Computed values

CdSnGeO4 (Pmc21) by MACE-MPA-0 (machine-learned potential) (remark: doubtful: it relaxed to a cell whose proportions differ from the given one's by over 8%) -> compression modulus 78 GPa
AlGaPbSe₄ (No. 125) by MACE-MPA-0 (machine-learned potential) -> compression modulus 35 GPa
NRu₂Zr (No. 65) by GGA-PBEsol -> compression modulus 241 GPa
AsGa₃PSb (No. 8) by PET-OMat-S (machine-learned potential) -> compression modulus 57 GPa
C₄Hf₃V (No. 47) by GGA-PBEsol -> compression modulus 258 GPa
MgPdZn₂ (No. 123) by GGA-PBEsol -> compression modulus 105 GPa
AuH₂Li (No. 166) by PBEsol+D3 -> compression modulus 53 GPa
V5Al (Cmmm) by PET-OMat-S (machine-learned potential) -> compression modulus 162 GPa
VCuAl2 (P4/mmm) by HSE06 -> compression modulus 142 GPa
Ge₂Ir₂Li (No. 139) by r²SCAN -> compression modulus 129 GPa
BrLi₄N (No. 166) by PET-MAD-S 1.6 (machine-learned potential) -> compression modulus 38 GPa
GeIn₂Pd₃ (No. 191) by MACE-MPA-0 (machine-learned potential) -> compression modulus 94 GPa
beryllium telluride (No. 36) by GGA-PBEsol -> compression modulus 60 GPa [experiment: BeTe (zinc blende (B3), F-43m): bulk modulus 66.8 GPa (powder, 300 K)]
Ru4CoAl5 (P4/mmm) by GGA-PBEsol -> compression modulus 213 GPa
AsSSc₂ (No. 194) by GGA-PBEsol -> compression modulus 98 GPa
Bi₂Fe (No. 140) by HSE06 (remark: doubtful) -> compression modulus 57 GPa